| formula | space group | system | functional | remark | result | experiment |
|---|---|---|---|---|---|---|
| V2Se5 (vanadium selenide) | I4/mmm, no. 139 | - | PET-MAD-S 1.6 (machine-learned potential) | - | elastic stiffness coefficient c11 76.40 GPa; elastic stiffness coefficient c12 92.08 GPa; elastic stiffness coefficient c13 20.54 GPa; elastic stiffness coefficient c33 51.43 GPa; elastic stiffness coefficient c44 11.46 GPa | - |
| Mg3SeTe2 | C2/m, no. 12 | - | PET-MAD-S 1.6 (machine-learned potential) | - | Hill shear modulus 33.84 GPa; Young's modulus E in the Hill approximation 82.96 GPa; νH 0.226; polycrystalline longitudinal elastic wave velocity vl 4.542 km s⁻¹; polycrystalline shear wave velocity 2.703 km s⁻¹; elastic-constant Debye temperature TD 307.5 K | - |
| Ni4AgAuSn2 intermetallic | P4/mmm, no. 123 | - | MACE-MPA-0 (machine-learned potential) | - | cell volume per atom 14.8 Å3/atom | - |
| Cd3ZnSe4 (cadmium zinc selenide) | Pmc2_1, no. 26 | - | PET-OMAD-S+D3(BJ) (machine-learned potential) | - | cell volume per atom 25.7 Å3/atom | - |
| TaNb intermetallic | R-3m, no. 166 | - | PET-OMAD-S (machine-learned potential) | without LO-TO splitting | highest-frequency Γ mode without LO–TO splitting 199 cm-1 | - |
| K2Mg5Sn3 | I4/mmm | - | DFT (LDA) | - | ΔEf -0.27 eV atom⁻¹ | - |
| AsB | P-6m2, no. 187 | - | r2SCAN+rVV10 | - | cell volume per atom 18.6 Å3/atom | AsB (F-43m): volume 13.63 Å³/atom (diffraction) |
| AsF5 | I4/m, no. 87 | +0.5% (001) biaxial strain | DFT (LDA) | - | computed band gap 3.85 eV | - |